Computed values

| compound | symmetry | functional | remark | volume [Å³ per atom] | observed |
|---|---|---|---|---|---|
| L21 Ru$_2$TiSi | - | r²SCAN | - | 13.2 | - |
| Cu3Au-type PdCu$_3$ | - | BEEF-vdW | - | 13.3 | volume = 12.56 Å³/atom (diffraction) |
| A15 Mo$_3$Ga | - | rVV10 | - | 15.7 | volume = 15.11 Å³/atom (300 K, diffraction) |
| CeSn$_3$ | Pm-3m, no. 221 | vdW-DF2 | - | 30.3 | volume = 26.14 Å³/atom (diffraction) |
| Ba2YTaO6 | Fm-3m | PBE | - | 15.4 | - |
| BiVO$_2$(SeO$_3$)$_2$ | P2$_1$/c, no. 14 | BLYP | it relaxed far from the starting structure | 23.8 | volume = 13.71 Å³/atom (293 K, diffraction) |
| Pd$_2$ZrGa | Fm-3m, no. 225 | r²SCAN | - | 16.5 | - |
| A15 V$_3$Ge | - | revTPSS | - | 13.1 | volume = 13.65 Å³/atom (diffraction) |
| perovskite KCoF3 | Pm-3m | AM05 | - | 13.2 | volume = 13.49 Å³/atom (diffraction) |
| barite-type barium chromate | - | MS2 | - | 15.4 | volume = 15.38 Å³/atom (diffraction) |
| sillenite-type bismuth silicon oxide | - | RPBE | - | 17.3 | volume = 15.63 Å³/atom (diffraction) |
| C15 ZrMo2 | Fd-3m | MACE-MPA-0 (a learned potential that was trained on PBE), at its own relaxed structure and not DFT's | - | 18.3 | volume = 18.36 Å³/atom (diffraction) |
| mercury chromium selenide | Fd-3m, no. 227 | r²SCAN+D4 | - | 22.4 | - |
| dinickel phosphide | P-62m, no. 189 | BEEF-vdW | - | 11.3 | volume = 11.17 Å³/atom (diffraction) |
| Cu2CdSiS4 | Pmn21 | PBE0 | - | 19.4 | volume = 19.24 Å³/atom (diffraction) |
| arsenic triiodide | R-3, no. 148 | revPBE | it relaxed far from the starting structure | 94.9 | volume = 40.19 Å³/atom (diffraction) |
| chalcopyrite AgAlSe2 | I-42d | r²SCAN+D4 | - | 24.3 | volume = 23.83 Å³/atom (diffraction) |
| fluorite-type LuH2 | Fm-3m | optB88-vdW | - | 10.5 | volume = 10.62 Å³/atom (diffraction) |
| half-Heusler titanium nickel tin | - | LAK | - | 18.0 | volume = 17.47 Å³/atom (diffraction) |
| Ba2InSbSe5 | Cmc21 | PBEsol | - | 29.1 | volume = 29.56 Å³/atom (153 K, diffraction) |
| orthorhombic zinc monoantimonide | - | rev-vdW-DF2 | - | 24.8 | volume = 24.41 Å³/atom (diffraction) |
| B2 YRh | Pm-3m | HSE06 | - | 20.0 | volume = 19.77 Å³/atom (diffraction) |
| antifluorite potassium selenide | - | AM05 | - | 37.9 | volume = 37.69 Å³/atom (diffraction) |
| rhodium(III) sulfide | Pbcn, no. 60 | rev-vdW-DF2 | - | 15.8 | volume = 15.54 Å³/atom (diffraction) |
| orthorhombic tantalum(V) nitride | - | vdW-DF3-opt2 | - | 12.8 | volume = 12.82 Å³/atom (diffraction) |
| Ba$_2$SmInSe$_5$ | Cmc2$_1$, no. 36 | AM05 | - | 29.9 | volume = 29.67 Å³/atom (153 K, diffraction) |
| scheelite hafnium germanate | - | SCAN | - | 10.3 | volume = 10.34 Å³/atom (diffraction) |
| 3C-gallium phosphide | - | revPBE+D3 | - | 19.9 | volume = 20.24 Å³/atom (diffraction) |
| hcp yttrium | P6$_3$/mmc, no. 194 | vdW-DF-cx | - | 31.5 | volume = 33.01 Å³/atom (diffraction) |
| Rh | Fm-3m | HSE06 | - | 13.5 | volume = 13.75 Å³/atom (diffraction) |
| BaTm$_2$ZnO$_5$ | Pnma, no. 62 | r²SCANh | - | 13.2 | volume = 13.57 Å³/atom (diffraction) |
| rutile CrO2 | P42/mnm | PBE+U | - | 9.8 | volume = 9.50 Å³/atom (diffraction) |